Simulation summary

At the r²SCAN level, Al<sub>2</sub>TaTi<sub>3</sub>(0001) surface [P-3m1] (terminated by half a layer of Ti, with Al beneath) shows a displacement of surface titanium atoms away from the middle of the slab of -0.19 Å. At the DD-RSH-CAM level, a missing tellurium atom (V_Te) in AgCuAl2Te4 [I-4] shows a (2+/0) thermodynamic transition level above the valence band edge of 0.46 eV, a (2+/0) thermodynamic transition level below the conduction band edge of 2.08 eV, a (0/-) thermodynamic transition level above the valence band edge of 1.37 eV, a (0/-) thermodynamic transition level below the conduction band edge of 1.18 eV, a (-/2-) thermodynamic transition level above the valence band edge of 1.77 eV and a (-/2-) thermodynamic transition level below the conduction band edge of 0.77 eV. According to r²SCAN, MnP-type ZrTe [Pnma] has an atomic volume of 24.8 Å³/atom. Experiment gives ZrTe (Pnma) a volume of 24.20 Å³/atom (293 K, diffraction). According to r²SCAN, the (110) surface of Ba2BiScO6 [Fm-3m] (ending in half a plane of O over Ba2BiScO2, from the bulk band edges) has a valence band maximum below the vacuum level of 6.59 eV. At the DD-RSH-CAM level, the As<sub>Te</sub> defect in marcasite-type RuTe<sub>2</sub> [Pnnm] (remark: further charges may be stable) shows a (0/-) thermodynamic transition level above the valence band edge of 0.01 eV and a (0/-) thermodynamic transition level below the conduction band edge of 0.94 eV. At the r²SCAN level, Ni<sub>3</sub>SrGe<sub>2</sub>(10-11) surface [P6<sub>3</sub>/mmc] (terminated by half a layer of Ni, with Ge beneath) shows a mean in-plane tensile surface stress of 1.1 N/m. According to r²SCAN, the (001) surface plane of syngenite (K<sub>2</sub>Ca(SO<sub>4</sub>)<sub>2</sub>·H<sub>2</sub>O) (O-terminated, with O and S beneath) has a position of filled surface states above the valence band edge of 0.36 eV, a bulk CBM minus lowest unoccupied surface-state energy of 0.26 eV and a mean in-plane tensile surface stress of 0.1 N/m. At the r2SCAN with HSE06 band edges level, the H<sub>i</sub> defect in ordered CuGa<sub>0.5</sub>Al<sub>0.5</sub>SeS [C2] shows a (+/0) thermodynamic transition level above the valence band edge of 1.05 eV, a (+/0) thermodynamic transition level below the conduction band edge of 1.12 eV, a (0/-) thermodynamic transition level above the valence band edge of 1.16 eV and a (0/-) thermodynamic transition level below the conduction band edge of 1.01 eV. According to HSE, the F<sub>i</sub>-La<sub>Hf</sub> associate in monoclinic HfO<sub>2</sub> [P2<sub>1</sub>/c] (remark: the host may rearrange around La_Hf–F_i(0); the host may rearrange around F_i(0); F_i can rearrange into a lower defect) has a pair binding energy for La<sub>Hf</sub><sup>0</sup> + F<sub>i</sub><sup>0</sup> → (La<sub>Hf</sub>–F<sub>i</sub>)<sup>0</sup> (energy cost of separating the pair) of 2.40 eV. At the HSE level, the (110) surface of AgZn2AlS4 [I-42m] (ending in AgAlS2 over S, from the bulk band edges) shows a valence band maximum below the vacuum level of 6.65 eV. According to r2SCAN with HSE06 band edges, interstitial Cd in CdBeS2 [Pna21] (in the growth that favours it most) has a defect formation energy E^f for a mid-gap Fermi level of 2.86 eV. According to HSE, NbTiSbO<sub>6</sub>(001) surface [P-1] (terminated by half a layer of Sb, with 2 O beneath, from the bulk band edges) has a valence band maximum below the vacuum level of 6.42 eV. According to r2SCAN+rVV10 with HSE06 band edges, the Ba<sub>K</sub> defect in NbCu<sub>2</sub>KSe<sub>4</sub> [Ama2] (in the growth regime where the defect forms most readily) (remark: further charges may be stable) has a defect formation energy E^f for a mid-gap Fermi level of 0.51 eV. At the r²SCAN level, the Zn<sub>Ga</sub>-S<sub>O</sub> associate in beta-Ga<sub>2</sub>O<sub>3</sub> shows a (3+/+) thermodynamic transition level above the valence band edge of 0.79 eV and a (+/-) thermodynamic transition level above the valence band edge of 1.05 eV. According to r2SCAN with HSE06 band edges, Cl on O's site in BaY2Si2O7F2 [P-1] (site 2i at 0.29 0.55 0.64, in the growth that favours it most) (remark: further charges may be stable) has a defect formation energy ΔH<sub>D</sub>,q (q = +1, E<sub>F</sub> = E<sub>V</sub>) of -1.27 eV, a defect formation energy ΔH<sub>D</sub>,q (q = 0, E<sub>F</sub> = E<sub>V</sub>) of 4.34 eV and a defect formation energy ΔH<sub>D</sub>,q (q = -1, E<sub>F</sub> = E<sub>V</sub>) of 8.57 eV. According to r2SCAN+rVV10, the (100) surface of La3Se4 [I-43d] (ending in La over 2 Se) has a work function Φ of 2.39 eV.